Crystal & Symmetry & Case & Method & Remark & Result & lab value \\
\hline
TaS2 & - & sheet & PBEsol & - & average DOS within approximately ±0.2 eV of the Fermi level 0.731 states/eV per atom; mean 2D Young's modulus 107.8 N/m & - \\
delafossite CuInO2 & R-3m & - & PBE & - & volume per atom 14.3 Å³ per atom & volume = 13.60 Å³/atom (diffraction) \\
monoclinic Ge2HfN4 & Pm, no. 6 & - & PBEsol & - & conduction-band effective mass 0.30 m_0 & - \\
tetragonal Hf2SnSiO8 & I-4m2, no. 119 & - & PBEsol & without LO-TO splitting & highest-frequency Γ mode without LO–TO splitting 943 cm-1 & - \\
gamma′-Fe3NiN & - & using the Fe3PdN cell parameters & PBEsol & - & C44 62.80 GPa; maximum local spin moment 2.427 μB; νH 0.291; longitudinal acoustic velocity (polycrystalline average) 6.027 km/s; aggregate shear-wave velocity VS 3.270 km/s; θD from the mean sound velocity 488.9 K & - \\
trigonal Sc2InN3 & P-3m1, no. 164 & - & LDA & without LO-TO splitting & highest-frequency Γ mode without LO–TO splitting 630 cm-1 & - \\
β-LiAl & Fd-3m & - & PBEsol & - & average DOS within approximately ±0.2 eV of the Fermi level 0.183 states/eV per atom; average Fermi velocity 5.383 10⁵ m/s; modulus of rigidity (Hill average) 35.26 GPa; VRH-averaged elastic modulus E 85.60 GPa; C11 72.49 GPa; C12 38.57 GPa & - \\
monoclinic AlNbO4 & P2_1/c, no. 14 & at p = 6 GPa & MACE-MPA-0 (machine-learned potential) & - & volume per atom 9.4 Å³ per atom & - \\
monoclinic NaScBi2Sb2 & Pm, no. 6 & - & r2SCAN & doubtful & density of states at the Fermi level 0.429 states/eV per atom & - \\
trigonal NbMoN2 & P-3m1, no. 164 & - & PBE & - & theoretical density 8.597 g/cc; average nearest-neighbor distance ⟨dNN⟩ 2.199 Å; lattice constant a 2.897 Å; c-axis lattice parameter 5.763 Å; average of the 6 shortest interatomic distances from the Nb site 2.225 Å & - \\
monoclinic TaNbW2 & C2/c, no. 15 & - & WC & - & average DOS within approximately ±0.4 eV of the Fermi level 0.710 states/eV per atom & - \\
Ba2ZrTiO6 & Amm2 & -2% biaxial strain in the (100) plane & rigid-ion Morse (force field) & doubtful & frequency of the lowest Γ-point optical mode (negative values denote imaginary frequencies) 108.3 cm-1 & - \\